Q: What does HSE give for hexagonal Hf₂Zr₃MoN₆ (P6̄2m, hexagonal)?
A: The density of states within about 0.4 eV of the Fermi level is 0.276 states/eV per atom.

Q: What does PBE0 give for rhombohedral RbMgZnBO₃Br₂ (R3, rhombohedral)?
A: The volume is 24 Å³/atom.

Q: What does GGA-PBEsol give for tetragonal Ta₂Sn (I4/mmm, tetragonal) (remark: without LO-TO splitting)?
A: The highest zone-center phonon frequency is 197 cm-1.

Q: What does r²SCAN give for hexagonal Au₃Ag₃Al₂ (P6̄2m, hexagonal)?
A: The density of states within about 0.2 eV of the Fermi level is 0.217 states/eV per atom.

Task: estimate the HSE result for cubic Rh₂CuGe (Fm3̄m, cubic) (remark: doubtful: it includes the strain energy of another functional's geometry).
Answer: formation energy -0.6 eV/atom

Q: What does MACE-MPA-0 (machine-learned potential) give for Ti₂CGe MAX phase (P6₃/mmc, hexagonal) ((101̄0) biaxial strain, ε = +1%)?
A: The energy relative to the unstrained cell is 2.317 meV/atom and the mean in-plane stress, positive in tension is 2.763 GPa.

Q: What does PET-OMAD-S (machine-learned potential) give for hexagonal BaZnSn (P6₃/mmc, hexagonal)?
A: The volume is 30 Å³/atom.
When it is measured, the volume is 31.37 Å³/atom (diffraction).

Q: What does BEEF-vdW give for Cd3ZnS3Te (P3m1) (-1.5% biaxial strain in the (0001) plane)?
A: The volume is 27 Å³/atom.